According to MACE-MPA-0 (machine-learned potential), AlInO$_3$ [P6$_3$/mmc, No. 194] (remark: without LO-TO splitting) has a highest zone-center phonon frequency of 726 cm⁻¹.

At the DFT (PBEsol) level, Ta$_3$V$_7$Si$_6$ [P$\bar{6}$2m, No. 189] (with the lattice vectors of Ta$_3$V$_7$Ge$_6$) shows a density of states within about 0.4 eV of the Fermi level of 0.788 states/eV per atom.

According to DFT-LDA, germanium difluoride [Pnma, No. 62] (remark: doubtful) has a hole mass (harmonic mean over directions) of 7.242 m_e.

According to WC, FePtGe$_2$ [P2$_1$, No. 4] (biaxially strained by +2.4% in the (001) plane) has a largest spin moment on one atom of 1.606 μB.

In the lab, unstrained MnZn3 (Pm-3m) shows a volume of 14.38 Å³/atom (diffraction). At the SevenNet-0 (machine-learned potential) level, MnZn3 [P4/mmm] (+1.6% biaxial strain in the (001) plane) shows a volume of 14 Å³ per atom.

According to DFT (PBEsol), Bi4PO4I [C2/m] (-2% biaxial strain in the (010) plane) (remark: doubtful: the gap is so narrow that the bands may be crossed or inverted) has a calculated band gap of 0.1 eV.

At the DFT (PBE) level, V$_6$GaSn [Pm$\bar{3}$, No. 200] (spin polarisation off) shows a density of states within about 0.2 eV of the Fermi level of 1.772 states/eV per atom.

At the DFT (PBEsol) level, Ga6P2AsSb3 [Pm] (-2.4% biaxial strain in the (001) plane, other dimensions held) shows a mean distance to the nearest neighbour of 2.427 Å, a shortest distance from P to its first shell of neighbours of 2.349 Å and a longest distance from P to its first shell of neighbours of 2.406 Å.

At the DFT (PBEsol) level, CsPbClI$_2$ [Pmmm, No. 47] shows a hole mass (harmonic mean over directions) of 0.512 m_e.

At the PET-OMAD-S (machine-learned potential) level, MnAl6 [Cmcm] (+1.5% biaxial strain in the (001) plane) shows a volume of 15 Å³ per atom.

At the GLLB-SC level, Cd$_2$HgS$_2$Se [P3m1, No. 156] shows a mean electron effective mass of 0.07 electron masses.

According to GFN1-xTB (tight binding), ordered InP$_{0.5}$As$_{0.25}$Sb$_{0.25}$ [R3m, No. 160] has a volume of 29 Å³ per atom.

Experimentally, CoFe (phase not stated) has a density of 8031 kg/m³. At the DFT (PBEsol) level, CoFe [P2$_1$/m, No. 11] shows a lattice constant a of 2.439 Å, a lattice constant b of 3.961 Å, a lattice constant c of 4.644 Å, a density of 8.638 g/cm³, a mean distance to the nearest neighbour of 2.402 Å and a β of the conventional cell of 100.5 °.

At the DFT (PBEsol) level, ordered Ga$_{0.75}$Al$_{0.25}$N [Pm, No. 6] (P = 10 GPa) (remark: doubtful) shows a hole mass (harmonic mean over directions) of 0.610 m_e.

At the r2SCAN meta-GGA level, ordered Al$_{0.25}$In$_{0.5}$Ga$_{0.25}$As [P$\bar{4}$2m, No. 111] shows a volume of 26 Å³ per atom.

According to DFT (PBEsol), Fe6PtNi [P4/mmm] (+0.75% uniaxial strain along [110]) has a mean transverse strain of -0.317 %.